Calculated properties

In experiments on Gd2Si2O7 (P-1), the volume is 12.29 Å³/atom (diffraction). With r2SCAN+rVV10, we obtain for E-type gadolinium disilicate (No. 62) a cell volume per atom of 13.1 A^3/atom. Calculations on InCe<sub>6</sub>O<sub>12</sub> (No. 164) with DFT-r2SCAN yield a cell volume per atom of 14.5 A^3/atom.